Computed values

With DFT (r2SCAN), we obtain for Au3Sn2Ge3As6 in I-43m a shear modulus of 32 GPa and a Young's modulus of 83 GPa. Calculations on BaCa2 in Fd-3m with DFT (LDA) yield a repulsion by spin fluctuations μₛ of 0.32. Calculations on Zn2Ge2AsP3 in C2 with r²SCANh yield a volume of 20.4 Å³/atom. Calculations on BaPt in Fm-3m with r²SCANh yield a volume of 32.8 Å³/atom. As measured, BaPt (P63/mmc) has a volume of 30.01 Å³/atom (293 K, diffraction).